First-principles data

Experiment gives unstrained AlSb (F-43m) a static permittivity of 11 (300 K). Calculations on AlSb (space group F-43m) (-2.4% uniaxial strain along [110]) with PBE+D3(BJ) yield an ε_s of 13.
Calculations on TiSnS4 (space group P-3m1) with DFT-LDA yield a frequency of the lowest Γ-point optical mode (negative values denote imaginary frequencies) of 35.66 cm⁻¹.
When unstrained SiC (21R, R3m) is measured, the band gap is 2.86 eV (exciton energy gap, at 4.2 or 6 K). With GFN1-xTB (tight binding), we obtain for 21R-carborundum (-0.5% uniaxial strain along [0001]) a calculated bandgap of 2.2 eV.
Calculations on Ru2AsTe (space group Pmm2) with r2SCAN meta-GGA yield an average DOS within approximately ±0.2 eV of the Fermi level of 0.433 states/eV per atom and a mean Fermi velocity ⟨v_F⟩ of 3.990 10⁵ m/s.
With LAK, we obtain for PtAl3 (space group R-3m) an average DOS within approximately ±0.2 eV of the Fermi level of 0.249 states/eV per atom and a mean Fermi velocity ⟨v_F⟩ of 7.886 10⁵ m/s.
With PW91, we obtain for Ag2Cu3InSn2 (space group Pm) (at 4.5 GPa) an average DOS within approximately ±0.2 eV of the Fermi level of 0.333 states/eV per atom.
Calculations on InGa5N6 (space group Cm) (+3% uniaxial strain along [001], other dimensions held) with DFT-LDA yield a calculated lowest direct band-gap energy E_dir of 1.162 eV.
With rev-vdW-DF2, we obtain for Ge2BiSbTe5 (space group R3m) (at 6 GPa) a mean atomic volume of 28 Å3/atom.
Calculations on In3GaSe4 (space group P3m1) (+1% uniaxial strain along [0001]) with PBE+D3(BJ) yield a frequency of the lowest Γ-point optical mode (negative values denote imaginary frequencies) of 17.90 cm⁻¹.
With GGA-PBEsol, we obtain for InAlO3 (space group Pm-3m) (remark: doubtful: it includes the strain energy of another functional's geometry) an enthalpy of formation of -2.0 eV atom⁻¹.
In experiments on Al (fcc, Fm-3m), the Poisson's ratio is 0.33 and the Debye temperature is 390 K (298 K). In experiments on Al (phase not stated), the longitudinal speed of sound is 6.42 km/s (bulk (plate) velocity) and the transverse speed of sound is 3040 m/s (polycrystal, 293 K, isotropic, unbounded solid). Calculations on dhcp aluminium with SevenNet-0 (machine-learned potential) yield an elastic stiffness coefficient c44 of 21.96 GPa, a ν_H of 0.369, a speed of sound (longitudinal, polycrystalline) of 6.335 km/s, a polycrystalline transverse sound velocity of 2.885 km/s and an elastic Debye temperature θ_D of 380.6 K.
With PBE+D3(BJ), we obtain for Ga4P2AsSb (space group P-42m) an elastic stiffness coefficient c13 of 47.22 GPa, an elastic stiffness coefficient c33 of 106.2 GPa, an elastic stiffness coefficient c44 of 53.10 GPa, a ν_H of 0.241, a theoretical Vickers hardness (H_v, empirical model) of 6.287 GPa and a speed of sound (longitudinal, polycrystalline) of 5.052 km/s.
Calculations on vacancy-ordered double perovskite potassium hexachlorotitanate(IV) (space group Fm-3m) (+1.6% uniaxial strain along [110], other dimensions held) with GGA-PBEsol yield an average nearest-neighbor distance of 2.579 Å, a minimum distance from Ti to its nearest neighbors of 2.332 Å and a distance from Ti to its farthest first-shell neighbor of 2.336 Å.
Calculations on YTlBr4 (space group Cmmm) (+2.25% uniaxial strain along [001], other dimensions held) with GGA-PBEsol yield an orientationally averaged electronic relative permittivity ε_r,∞ of 3.777.
With rigid-ion Morse (force field), we obtain for MgCoO2 (space group P3m1) (remark: not the ground state) a G_Hill of 31.41 GPa, an E_Hill of 86.52 GPa, an elastic stiffness coefficient c11 of 170.6 GPa, an elastic stiffness coefficient c12 of 111.3 GPa, an elastic stiffness coefficient c13 of 98.67 GPa and an elastic stiffness coefficient c33 of 124.0 GPa.
Calculations on YNbO4 (space group P21/c) (-1.5% biaxial strain in the (100) plane) with r2SCAN meta-GGA yield a hole effective mass m_h* harmonically averaged over directions of 3.129 mₑ.
In the lab, K2TeOF4 (Cmcm) at ambient pressure shows a volume of 17.95 Å³/atom (diffraction). With GGA-PBEsol, we obtain for K2TeOF4 (space group Cmcm) (at 1.5 GPa) a mean atomic volume of 17 Å3/atom.
With DFT-LDA, we obtain for Hf2VTiN4 (space group Cmmm) an average DOS within approximately ±0.2 eV of the Fermi level of 0.430 states/eV per atom, a spin polarisation near the Fermi level of -0.61 % and a largest single-site spin moment (m_max) of 1.038 μB.
Calculations on Ta2W2Mo (space group I4mm) (+2% biaxial strain in the (001) plane) with EAM (force field) yield a mean atomic volume of 17 Å3/atom.
With PET-OMAD-S (machine-learned potential), we obtain for Sr3ZrSn2O9 (space group Cmmm) (+2% biaxial strain in the (010) plane, other dimensions held) an E_strained − E_unstrained of 11.77 meV atom⁻¹ and a mean in-plane stress σ_∥ (positive = tensile) of 6.578 GPa.
With PET-OMat-S (machine-learned potential), we obtain for rock-salt ZrN (space group Fm-3m) (+1% uniaxial strain along [111]) (remark: without LO-TO splitting) a maximum zone-center phonon frequency (no LO-TO splitting) of 460 cm⁻¹.
Calculations on calcite LuBO3 (space group R-3c) with RPBE+U yield a hole effective mass m_h* harmonically averaged over directions of 1.304 mₑ.
With GGA-PBE, we obtain for chromium(III) vanadate (space group Cmmm) (started as Cmmm) an enthalpy of formation of -2.1 eV atom⁻¹.
With PBE+SOC, we obtain for CsNaH2 (space group R-3m) a m_e* of 0.47 mₑ.